PBEsol predicts that the O3 Zn1 Zr1 (11$\bar{2}$0) surface [R3c, No. 161] (slab thickness = 10.6 Å) has a surface energy σ of 1.33 J m-2.
LDA gives a sheet of Hf1 Se6 Sn2 [C2/m, No. 12] (number of layers: 1) an EA of 5.86 eV.
LDA predicts that In substituting for Sn in a sheet of SnTiSe4 (25% In) has a WF of 6.09 eV.
SCAN gives Li1 Sb3 Zr2 [P$\bar{4}$m2, No. 115] a volume per atom of 22.6 Å3/atom.
SevenNet-l3i5 (machine-learned potential) predicts that KTaO3 [C2/m] has a formation enthalpy of -2.65 eV/atom. As measured, KTaO3 (perovskite, Pm-3m) has a formation enthalpy of -1408 kJ/mol (powder, calorimetry).
LDA predicts that ordered Mg$_{0.8}$Zn$_{0.2}$O [Immm, No. 71] (remark: doubtful: it includes the strain energy of another functional's geometry) has a formation enthalpy of -2.88 eV/atom.
LDA predicts that the (100) surface of TaNbN [P4/nmm] (4.7 Å film) has a WF of 4.09 eV.
LDA predicts that a neutral Rh-on-Ir antisite (site 2 of 2) in Ir3 O8 Rh1 [Cmmm, No. 65] (24-atom supercell) has an average outward breathing displacement of the defect's nearest neighbours of 0.007 Å and a largest host-atom relaxation distance of 0.011 Å.